Simulation summary

NiPtIr2 in P4/mmm
functional: MACE-MPA-0 (machine-learned potential)
G_Hill: 124.0 GPa
E_VRH: 328.6 GPa
total energy with respect to the I-4m2 structure: 59.23 meV atom⁻¹
Poisson's ratio (Voigt–Reuss–Hill average): 0.325
vL (polycrystal): 5.022 km/s
polycrystalline transverse sound velocity: 2.555 km/s

Al2HgTe4 in P-42m
functional: PBEsol
G_Hill: 16.38 GPa
E_VRH: 42.27 GPa
C11: 50.15 GPa
C12: 34.72 GPa
C13: 23.02 GPa

PbHg2SeTe2 in I4/mmm
functional: MACE-MPA-0 (machine-learned potential)
G_Hill: 10.91 GPa
E_VRH: 29.29 GPa
C11: 63.83 GPa
C12: 39.03 GPa
C13: 21.45 GPa
C33: 27.54 GPa

cadmium tin nitride in I41/amd
functional: PET-OMat-S (machine-learned potential)
G_Hill: 62.56 GPa
E_VRH: 161.9 GPa
C11: 212.2 GPa
C12: 132.4 GPa
C13: 95.59 GPa
C33: 147.6 GPa

Ni7Si in P-6m2
functional: PET-OMat-S (machine-learned potential)
G_Hill: 68.90 GPa
E_VRH: 186.1 GPa
C11: 318.0 GPa
C12: 170.4 GPa
C13: 132.4 GPa
C33: 360.6 GPa

TiZrCa2N4 in P4mm
functional: r2SCAN
G_Hill: 29.38 GPa
E_VRH: 81.99 GPa
C11: 154.4 GPa
C12: 153.3 GPa
C13: 88.99 GPa

HgAg2GeS4 in I-42m
functional: PBEsol
G_Hill: 17.17 GPa
E_VRH: 47.40 GPa
C11: 79.05 GPa
C12: 59.14 GPa
C13: 59.37 GPa
C33: 81.21 GPa

YI3O9 in P21/c
functional: PBEsol
G_Hill: 25.59 GPa
E_VRH: 60.14 GPa
Poisson's ratio (Voigt–Reuss–Hill average): 0.175
vL (polycrystal): 3.451 km/s
polycrystalline transverse sound velocity: 2.166 km/s

Y4As3P in Pm-3m
functional: PBEsol
G_Hill: 56.88 GPa
E_VRH: 139.5 GPa
C11: 204.9 GPa
C12: 24.75 GPa
C44: 41.45 GPa
Poisson's ratio (Voigt–Reuss–Hill average): 0.226

YCa2Se3 in P-3m1, on the lattice of Ca2YS3
functional: MACE-MPA-0 (machine-learned potential)
G_Hill: 47.59 GPa
E_VRH: 121.9 GPa
C11: 154.4 GPa
C12: 51.58 GPa
C13: 73.31 GPa
C33: 128.6 GPa

MoSrPO2 in P4/mmm
functional: PET-OMAD-S (machine-learned potential)
G_Hill: 74.78 GPa
E_VRH: 192.0 GPa
C11: 297.9 GPa
C12: 137.0 GPa
C13: 54.42 GPa
C33: 264.3 GPa

zinc(II) selenide
functional: PET-MAD-S 1.6 (machine-learned potential)
G_Hill: 30.21 GPa
E_VRH: 77.73 GPa
C11: 86.53 GPa
C12: 47.75 GPa
C44: 40.67 GPa
Poisson's ratio (Voigt–Reuss–Hill average): 0.286
expt.: shear modulus 29.1 GPa, Young's modulus 70 GPa (polycrystal, CVD), C11 80.96 GPa (cubic, single crystal, 298 K), C12 50.6 GPa (295 K, ultrasonic pulse echo), C44 39.84 GPa (cubic, single crystal, 300 K, ultrasonic), Poisson's ratio 0.28 (zinc blende)

Sn4PtNiFe2V4 in I-4
functional: MACE-MPA-0 (machine-learned potential)
G_Hill: 32.24 GPa
E_VRH: 89.32 GPa
C11: 190.8 GPa
C12: 102.7 GPa
C13: 92.99 GPa
C33: 209.5 GPa

NiCo2Hf3Si3 in P3m1
functional: MACE-MPA-0 (machine-learned potential)
G_Hill: 41.90 GPa
E_VRH: 114.5 GPa
C11: 213.7 GPa
C12: 115.5 GPa
C13: 118.4 GPa
C33: 166.6 GPa

InGa3P2Sb2 in I-4m2
functional: PET-OMat-S (machine-learned potential)
G_Hill: 28.47 GPa
E_VRH: 72.16 GPa
max. Γ phonon freq. (computed cell): 298.1 cm^-1
ΔE relative to the Cmm2 configuration: 11.34 meV atom⁻¹
Poisson's ratio (Voigt–Reuss–Hill average): 0.268
calculated Vickers hardness (empirical relation): 4.299 GPa

Ta2Ag2MgBaO8 in P-3
functional: PBEsol
G_Hill: 30.13 GPa
E_VRH: 81.43 GPa
C11: 147.3 GPa
C12: 94.13 GPa
C13: 54.15 GPa

Pb4SSe2Te in Imma, Imma order with 62% unlike pairs
functional: PET-OMAD-S (machine-learned potential)
G_Hill: 22.30 GPa
E_VRH: 57.95 GPa
max. Γ phonon freq. (computed cell): 155.2 cm^-1
ΔE relative to the P2/m configuration: 15.57 meV atom⁻¹
Poisson's ratio (Voigt–Reuss–Hill average): 0.299
vL (polycrystal): 3.092 km/s

Zn2CdO3 in P3m1
functional: PBEsol
G_Hill: 25.45 GPa
E_VRH: 71.51 GPa
C11: 165.4 GPa
C12: 98.27 GPa
C13: 96.01 GPa
C33: 225.8 GPa

SnAuAg2 in P4/mmm
functional: MACE-MPA-0 (machine-learned potential)
G_Hill: 11.62 GPa
E_VRH: 33.12 GPa
C11: 87.68 GPa
C12: 71.31 GPa
C13: 63.46 GPa
C33: 90.16 GPa

PbSi6C3Ge4 in Cm
functional: SevenNet-0 (machine-learned potential)
G_Hill: 20.24 GPa
E_VRH: 54.98 GPa
Poisson's ratio (Voigt–Reuss–Hill average): 0.358
vL (polycrystal): 4.286 km/s
polycrystalline transverse sound velocity: 2.015 km/s
ΘD (elastic): 264.1 K

Hg4Se2STe in I-42m
functional: Stillinger-Weber (force field)
G_Hill: 18.57 GPa
E_VRH: 49.85 GPa
C11: 71.20 GPa
C12: 43.26 GPa
C13: 43.42 GPa
C33: 70.96 GPa

InAg4Ba2Si3 in P-4m2
functional: PET-OMAD-S (machine-learned potential)
G_Hill: 28.05 GPa
E_VRH: 73.76 GPa
C11: 101.8 GPa
C12: 34.61 GPa
C13: 58.74 GPa
C33: 92.07 GPa

In4N2AsSb in Pmm2
functional: PET-OMAD-S (machine-learned potential)
G_Hill: 21.99 GPa
E_VRH: 60.10 GPa
Poisson's ratio (Voigt–Reuss–Hill average): 0.366
vL (polycrystal): 4.051 km/s
polycrystalline transverse sound velocity: 1.861 km/s
ΘD (elastic): 221.6 K

PdZrSr2O6 in Fm-3m
functional: MACE-MPA-0 (machine-learned potential)
G_Hill: 65.22 GPa
E_VRH: 169.1 GPa
C11: 264.9 GPa
C12: 74.97 GPa
C44: 50.51 GPa
Poisson's ratio (Voigt–Reuss–Hill average): 0.296

Al4Ga3LiCa2 in P-4m2
functional: PET-OMat-S (machine-learned potential)
G_Hill: 32.24 GPa
E_VRH: 79.48 GPa
C11: 85.84 GPa
C12: 28.74 GPa
C13: 27.70 GPa
C33: 107.8 GPa

Pt3O8 in R-3
functional: MACE-MPA-0 (machine-learned potential)
G_Hill: 67.74 GPa
E_VRH: 163.8 GPa
C11: 173.8 GPa
C12: 65.86 GPa
C13: 48.32 GPa
C33: 173.5 GPa

Al4Cu2W3 in C2/m
functional: PET-OMAD-S (machine-learned potential)
G_Hill: 76.99 GPa
E_VRH: 201.8 GPa
Poisson's ratio (Voigt–Reuss–Hill average): 0.310
vL (polycrystal): 5.230 km/s
polycrystalline transverse sound velocity: 2.743 km/s
ΘD (elastic): 377.4 K

Ni6PdFe2 in C2/m
functional: EAM (force field)
G_Hill: 60.29 GPa
E_VRH: 160.1 GPa
Poisson's ratio (Voigt–Reuss–Hill average): 0.328
vL (polycrystal): 5.086 km/s
polycrystalline transverse sound velocity: 2.573 km/s
ΘD (elastic): 379.9 K

Al5Ru3Ti in Imm2
functional: SevenNet-l3i5 (machine-learned potential)
G_Hill: 30.57 GPa
E_VRH: 85.27 GPa
Poisson's ratio (Voigt–Reuss–Hill average): 0.395
vL (polycrystal): 5.790 km/s
polycrystalline transverse sound velocity: 2.415 km/s
ΘD (elastic): 315.6 K

Sn3Ni12Cr in P4/mmm
functional: SevenNet-l3i5 (machine-learned potential)
G_Hill: 61.01 GPa
E_VRH: 164.2 GPa
C11: 239.7 GPa
C12: 148.8 GPa
C13: 147.8 GPa
C33: 231.9 GPa

Ti3SiB in Cmcm
functional: SevenNet-l3i5 (machine-learned potential)
G_Hill: 58.72 GPa
E_VRH: 153.8 GPa
Poisson's ratio (Voigt–Reuss–Hill average): 0.309
vL (polycrystal): 7.072 km/s
polycrystalline transverse sound velocity: 3.716 km/s
ΘD (elastic): 510.3 K

AgCs2Cl in Cmcm
functional: SevenNet-0 (machine-learned potential)
G_Hill: 8.73 GPa
E_VRH: 22.00 GPa
Poisson's ratio (Voigt–Reuss–Hill average): 0.260
vL (polycrystal): 2.732 km/s
polycrystalline transverse sound velocity: 1.556 km/s
ΘD (elastic): 142.6 K